Computed values

With PET-OMAD-S+D3(BJ) (machine-learned potential), we obtain for InS (P63/mmc) (at 2 GPa) a volume of 23.6 Å³ per atom. Experimentally, InS (Pnnm) at ambient pressure has a volume of 23.29 Å³/atom (diffraction). Calculations on tetragonal Sc2Ba3O7 (#139) with LAK yield an energy of formation of -3.07 eV per atom. Calculations on Nb5Se4 (I4/m) with r²SCAN yield an elastic constant C33 of 204.6 GPa, an elastic constant C44 of 74.18 GPa, a Poisson's ratio (Hill average) of 0.303, a longitudinal speed of sound in a polycrystal of 5.053 km/s, a transverse speed of sound in a polycrystal of 2.685 km/s and an elastic Debye temperature of 335.0 K. When Nb5Se4 (I4/m) is measured, the Debye temperature is 298 K (polycrystal, calorimetric, low-temperature heat capacity). With TM, we obtain for monoclinic In5Au6 (#12) (remark: doubtful: it relaxed to a cell whose proportions differ from the given one's by over 8%) a volume of 20.1 Å³ per atom. Calculations on tetragonal AgHfF6 (#123) (P4/mmm chemical order, 67% hetero-pairs) with GGA-PBEsol yield an energy relative to the Fm-3m order of -25.54 meV/atom. Calculations on orthorhombic NiRh2Cs2S4 (#63) with GGA-PBEsol yield a net moment of 0.03 μB per atom. Calculations on VMoMnGe (F-43m) with SOGGA (remark: not the ground state; without LO-TO splitting) yield a top optical phonon of 260 cm⁻¹. With PBEsol+DMFT, we obtain for tetragonal Pb5CoGd (#123) ((001) biaxial strain, ε∥ = +2%, ε⊥ = 0) (remark: 4f levels left out) a theoretical band gap of 0.00 eV. With optPBE-vdW, we obtain for triclinic C5H16N2O10P2 (#2) (at 2 gigapascals) (remark: doubtful: the cell isn't fully relaxed) a theoretical smallest direct gap of 4.326 eV. Calculations on orthorhombic NbZr3HfN5 (#44) (shear strain of +4.5% between the [001] and [010] directions) with r²SCAN yield a mean distance to the nearest neighbour of 2.250 Å, a shortest distance from Zr to its first shell of neighbours of 2.267 Å and a longest distance from Zr to its first shell of neighbours of 2.316 Å. With MACE-MPA-0 (machine-learned potential), we obtain for MoIr3Mn2 (C2/m) (remark: not the ground state) a shear modulus (Hill average) of 117.6 GPa, a Young's modulus (Hill average) of 295.8 GPa, a Poisson's ratio (Hill average) of 0.258, a longitudinal speed of sound in a polycrystal of 4.827 km/s, a transverse speed of sound in a polycrystal of 2.758 km/s and an elastic Debye temperature of 378.5 K. With PET-MAD-S 1.6+D3(BJ) (machine-learned potential), we obtain for MgZnHg2Te4 (I-42m) an elastic constant C44 of 22.54 GPa, a Poisson's ratio (Hill average) of 0.341, a longitudinal speed of sound in a polycrystal of 3.142 km/s, a transverse speed of sound in a polycrystal of 1.543 km/s and an elastic Debye temperature of 161.5 K.